DFT results

A15 niobium-three-tin, Fe on the Sn site, site fraction 1/8
functional: DFT (PBEsol)
remark: doubtful
largest spin moment on one atom: 0.537 μB

CrGaSe3 (space group Cmc21)
functional: hybrid DFT (HSE06)
remark: doubtful: the run may have ended in a false, metastable or unconverged electronic or spin state
largest spin moment on one atom: 3.165 μB

GaCsH$_{4}$ (space group Pnma, No. 62), neutral Cs self-interstitial, 48-atom simulation cell
functional: TASK
largest spin moment on one atom: 0.033 μB

VMg$_{4}$O$_{5}$ (space group I4/m, No. 87), (001) face, 4.2 Å thick film
functional: r2SCAN+D3(BJ)-ATM
remark: not the ground state
largest spin moment on one atom: 2.383 μB

MgGeNb2O8 (space group Cm), Ti substituting for Nb (site 2 of 2), 1 in 8
functional: DFT (r2SCAN)
remark: doubtful
largest spin moment on one atom: 0.105 μB

RuCs$_{4}$O$_{4}$ (space group C2/m, No. 12), (010) face, 9.9 Å thick film
functional: DFT (LDA)
largest spin moment on one atom: 1.294 μB

CoAg2Cu (space group Pmm2)
functional: DFT (r2SCAN)
remark: doubtful: the run may have ended in a false, metastable or unconverged electronic or spin state
largest spin moment on one atom: 2.061 μB

AlMn$_{2}$O$_{6}$, thin (10$\bar{1}$0)-oriented layer, slab thickness of about 8 Å, indexed in the ordered cell, Mn atoms nearest the surface replaced with Cr
functional: DFT (PBEsol)
largest spin moment on one atom: 1.937 μB

sigma-dinickel diphosphate (space group P2$_{1}$/c, No. 14)
functional: BEEF-vdW
remark: not the ground state
largest spin moment on one atom: 1.650 μB

LiLa2FeO6 (space group R-3)
functional: DFT (r2SCAN)
remark: not the ground state
largest spin moment on one atom: 2.461 μB

NiAg2Cu4 (space group I4mm), (100) surface, 4.1 Å film
functional: r2SCAN+rVV10
largest spin moment on one atom: 0.894 μB

PuLa$_{3}$Br$_{12}$ (space group P$\bar{6}$, No. 174)
functional: DFT (r2SCAN)
largest spin moment on one atom: 5.024 μB

CsMnF4 (space group P4/n)
functional: DFT (PBEsol)
largest spin moment on one atom: 3.329 μB
measured: ordered moment 4 μB (for Mn, 2.2 K, neutron powder diffraction)

MnAgO$_{2}$ (space group C2/m, No. 12)
functional: r2SCAN+rVV10
remark: not the ground state
largest spin moment on one atom: 3.727 μB

Co$_{5}$MnGe$_{3}$ (space group P6$_{3}$/mcm, No. 193), Zn on the Co site (11-fold site), site fraction 1/20
functional: DFT (r2SCAN)
remark: not the ground state
largest spin moment on one atom: 3.486 μB

RuLaCa$_{2}$O$_{6}$ (space group Pc, No. 7)
functional: AM05
remark: not the ground state
largest spin moment on one atom: 1.934 μB

vanadium(II) selenide (VSe) (space group Cmcm, No. 63)
functional: r2SCAN+D3(BJ)
largest spin moment on one atom: 2.515 μB

RuCs$_{2}$Cl$_{2}$Br$_{4}$ (space group I4/mmm, No. 139)
functional: DFT (LDA)
largest spin moment on one atom: 1.401 μB

Rb2K2HgP2 (space group R-3m), Al substituting for Hg, 1 in 4
functional: Hartree-Fock
largest spin moment on one atom: 0.022 μB

RhCoCa$_{3}$O$_{6}$ (space group R$\bar{3}$c, No. 167)
functional: DFT (r2SCAN)
largest spin moment on one atom: 2.864 μB
measured: ordered moment 3.7 μB (for Co, along c, ordered trigonal prismatic Co site, neutron diffraction)

orthorhombic perovskite potassium trifluoromanganate (space group Pnma, No. 62)
functional: DFT (r2SCAN)
remark: not the ground state
largest spin moment on one atom: 4.428 μB
measured: ordered moment 4.8 μB (for Mn, 10 K, neutron powder diffraction)

FeScRbCl$_{6}$ (space group P312, No. 149)
functional: DFT (PBEsol)
largest spin moment on one atom: 3.386 μB

Cu$_{3}$Gd$_{3}$Sb$_{4}$ (space group I$\bar{4}$3d, No. 220), neutral Gd vacancy, 40-atom simulation cell
functional: r2SCAN50
largest spin moment on one atom: 7.122 μB

UPd2S4 (space group C2/c, no. 15), P atom occupying a S lattice site (P_S), 1 of 16 replaced
functional: DFT (LDA)
largest spin moment on one atom: 1.566 μB

UNCl (space group P4/nmm)
functional: WC
largest spin moment on one atom: 1.758 μB

VBaF$_{6}$ (space group R$\bar{3}$m, No. 166)
functional: r2SCAN+D3(BJ)-ATM
largest spin moment on one atom: 0.840 μB

AlCuAuMn (space group F$\bar{4}$3m, No. 216)
functional: DFT (r2SCAN)
largest spin moment on one atom: 3.758 μB

CrGeO$_{4}$ (space group I4$_{1}$md, No. 109), (110) face, 4.4 Å thick film
functional: hybrid DFT (HSE06)
largest spin moment on one atom: 1.748 μB

ZnVO3 (space group Cmcm), (010) surface, 20.3 Å film
functional: hybrid DFT (HSE06)
largest spin moment on one atom: 0.788 μB

RbMgCrBr6, (11-20) film, about 10 Å thick
functional: DFT (PBEsol)
largest spin moment on one atom: 2.860 μB

BiCoRbCl$_{6}$ (space group P312, No. 149), (11$\bar{2}$0) face, 6.7 Å thick film
functional: hybrid DFT (HSE06)
remark: doubtful: the result may have an error that comes from the set-up or the analysis
largest spin moment on one atom: 2.645 μB

CdMn2Br6 (space group P-31m), sheet, 2 layers
functional: HISS
largest spin moment on one atom: 4.696 μB